{"formula": "Hf₃SSeTe₄", "sg": "P3m1", "xc": "OFR2", "DOS near E_F (about ±0.4 eV) [states/eV per atom]": 0.175}
{"formula": "ordered NiGe₀.₅Si₀.₅ (001) surface", "sg": "P2₁/m", "case": "11.3 Å thick film", "xc": "DFT (PBEsol)", "surface energy per unit area [J/m^2]": 1.6}
{"formula": "Ti₅Ni₃Pd₃Al", "sg": "Imm2", "xc": "r2SCAN meta-GGA", "mean Pd–neighbor distance (13 nearest neighbors) [Å]": 2.770}
{"formula": "Pt₉AlSn₂", "sg": "P4/mmm", "case": "neutral aluminum antisite on the tin site (Al_{Sn}), 24-atom supercell, elemental reference states", "xc": "OFR2", "remark": "doubtful: it includes the strain energy of another functional's geometry", "defect formation enthalpy ΔH_f [eV]": -1.0}
{"formula": "Mg₂CdZn₂Te₅", "sg": "I4̄m2", "xc": "AM05", "harmonic average of the effective mass of holes over crystal directions [mₑ]": 0.301}
{"formula": "HfMnSi", "sg": "Pnma", "xc": "PBEsol+DMFT", "maximum PM-phase persistent d-shell moment [μ_B]": 1.503, "max. d-shell μ_inst [μ_B]": 2.391}
{"formula": "MgZr₃Co₂ (101) surface", "sg": "P4/mmm", "case": "11.8 Å thick film", "xc": "DFT (PBEsol)", "work function Φ [eV]": 4.0}
{"formula": "Fe₅Ni₄", "sg": "I4/mmm", "case": "ruthenium dopant on an iron site (Ru_{Fe}) (next to 4 Fe and 8 Ni), substitution level 1/15", "xc": "MS1", "DOS near E_F (about ±0.4 eV) [states/eV per atom]": 0.743, "DOS spin polarization near E_F [%]": -47.15, "total magnetic moment per cell [μ_B]": 49.82, "largest single-site spin moment (m_max) [μ_B]": 2.955}
{"formula": "KZrO₃", "sg": "C2/m", "xc": "DFT (PBEsol)", "electron effective mass m* [mₑ]": 0.99}
{"formula": "Nb5WC2N4", "sg": "P3m1", "xc": "r2SCAN+D3(BJ)-ATM", "DOS near E_F (about ±0.4 eV) [states/eV per atom]": 0.279}
{"formula": "Hf₃Se₂", "sg": "I4/mmm", "case": "2D form, 2-layer-thick film", "xc": "r2SCAN+rVV10", "remark": "doubtful", "work function Φ [eV]": 3.9}
{"formula": "La₂CrAl₃ (101̄0) surface", "sg": "P6₃/mmc", "case": "9.9 Å thick film", "xc": "PBEsol+DMFT", "maximum PM-phase persistent d-shell moment [μ_B]": 4.036, "max. d-shell μ_inst [μ_B]": 4.177}
{"formula": "ordered GaP₀.₂As₀.₈ (100) surface", "sg": "I4̄m2", "case": "6.0 Å thick film", "xc": "r2SCAN meta-GGA", "valence band maximum below the vacuum level [eV]": 5.3}
{"formula": "TaNbO5", "sg": "P21/m", "case": "(010) surface, 9.6 Å film", "xc": "SevenNet-l3i5 (machine-learned potential)", "surface energy per unit area [J/m^2]": 0.7}
{"formula": "CaLaS₂", "case": "(110) slab, ~12 Å thick ({100} of the parent cubic lattice)", "xc": "WC", "DOS near E_F (about ±0.2 eV) [states/eV per atom]": 0.323}
{"formula": "hexagonal tricobalt nitride", "case": "antimony dopant on a cobalt site (Sb_{Co}), substitution level 1/18", "xc": "MACE-MPA-0 (machine-learned potential)", "energy of substitution [eV]": 1.6}
{"formula": "ScMn₂Ga₄", "sg": "I4/mmm", "xc": "SOGGA", "DOS near E_F (about ±0.2 eV) [states/eV per atom]": 0.625, "DOS spin polarization near E_F [%]": -3.65, "largest single-site spin moment (m_max) [μ_B]": 2.469}
{"formula": "M'-type yttrium tantalate", "xc": "HSE06 hybrid DFT", "enthalpy of formation [eV per atom]": -3.4, "lab value": "formation enthalpy = -2067 kJ/mol (M' monoclinic, powder, 298 K, oxide melt solution calorimetry with literature oxide enthalpies)"}
{"formula": "Cs2SrMgBi2", "sg": "P-4m2", "case": "neutral Sr vacancy, 24-atom cell", "xc": "r2SCAN meta-GGA", "average outward relaxation of the first-neighbor shell around the defect [Å]": -0.246, "maximum host-atom displacement Δr_max [Å]": 0.263}
{"formula": "SrCaAuSi₃", "sg": "Fmmm", "case": "neutral calcium vacancy (V_{Ca}), 24-atom supercell, elemental reference states", "xc": "DFT (PBEsol)", "defect formation enthalpy ΔH_f [eV]": 3.4}
{"formula": "antimony selenoiodide", "sg": "Pnma", "xc": "r2SCAN+rVV10", "remark": "doubtful: it includes the strain energy of another functional's geometry", "enthalpy of formation [eV per atom]": -0.5, "lab value": "formation enthalpy = -22.3 kcal/mol (vapour pressure measurement)"}
{"formula": "Np₂Se₅ (001) surface", "sg": "P4₂/nmc", "case": "15.5 Å thick film", "xc": "v2-sregTM", "DOS near E_F (about ±0.2 eV) [states/eV per atom]": 0.751, "DOS spin polarization near E_F [%]": 83.21}
{"formula": "W₃Mo₃RhPt", "sg": "P4̄m2", "case": "neutral rhodium antisite on the platinum site (Rh_{Pt}), 32 atoms per supercell", "xc": "r2SCAN meta-GGA", "DOS near E_F (about ±0.4 eV) [states/eV per atom]": 0.906}
{"formula": "Ca₃In₃Sn₂ (110) surface", "sg": "Cmcm", "case": "8.7 Å thick film", "xc": "HISS", "calculated bandgap energy [eV]": 0.0}